Calculated properties

Formula & Space group & System & Theory & Remark & Result & measured \\
\hline
ZrNbRe2 & P4/mmm, tetragonal & shear strain of +1.12% between the [100] and [001] directions & mBEEF & - & near-Fermi-level density of states (DOS, window half-width ≈ 0.2 eV) 0.559 states/eV per atom; avg. Fermi velocity vF 5.676 10⁵ m/s; energy relative to the unstrained structure 0.605 meV/atom; shear stress component 1.083 GPa & - \\
TaNbW10 & P-1, triclinic & - & r²SCAN & - & V/N 16.2 Å³ per atom & - \\
CdAl4P4Te & R3m, rhombohedral & - & PBEsol & doubtful: the gap is so narrow that the bands may be crossed or inverted & theoretical energy band gap 0.14 eV & - \\
PtPdNi2Si2 & P4mm, tetragonal & uniaxial strain ∥ [001]: +0.8% & HSE06 & - & theoretical energy band gap 0.00 eV & - \\
TiZn2Ga & P4/mmm, tetragonal & - & LDA & - & V/N 13.9 Å³ per atom & - \\
ZrVSb & I4/mmm, tetragonal & - & PBEsol & - & E_f -0.50 eV/atom & - \\
orthorhombic CuGeO3 & Pmma & +1% biaxial strain in the (001) plane, other dimensions held & HSE03 & not the ground state & largest single-site spin moment (m_max) 0.773 μ_B & - \\
SnO & Pca21 & at 4 GPa & rVV10 & without LO-TO splitting & maximum zone-center phonon frequency (no LO-TO splitting) 437 cm^-1 & - \\
KIBr2 & R-3m, rhombohedral & - & DD-RSH-CAM & - & theoretical lowest direct bandgap 4.713 eV & - \\
PbSiCSn & R3m, rhombohedral & - & LDA & - & E_f 0.69 eV/atom & - \\
CdNiSnSe4 & I-4, tetragonal & in the CdZnSnSe4 lattice & PBEsol & - & net magnetic moment μ 0.27 Bohr magnetons per atom & - \\
In3Al3P2As4 & P3m1, trigonal & - & r²SCAN & - & E_f -0.49 eV/atom & - \\
monoclinic AlNbO4 & C2/m & -1% biaxial strain in the (001) plane & PBEsol & - & energy relative to the unstrained structure 2.904 meV/atom; average in-plane normal stress (+ tensile, − compressive) -4.006 GPa & - \\
CaMnSi2O6 & R-3, rhombohedral & uniaxial strain ∥ [11-20]: -3% & SevenNet-l3i5 (machine-learned potential) & - & V/N 13.1 Å³ per atom & unstrained CaMnSi2O6 (C2/c): volume 11.65 Å³/atom (diffraction) \\
K5H4Cl & Immm, orthorhombic & - & SOGGA & - & V/N 24.3 Å³ per atom & - \\
Ag2CdGeSeTe3 & Cm, monoclinic & uniaxial strain ∥ [100]: +1% & vdW-DF-C09 & - & V/N 30.7 Å³ per atom & - \\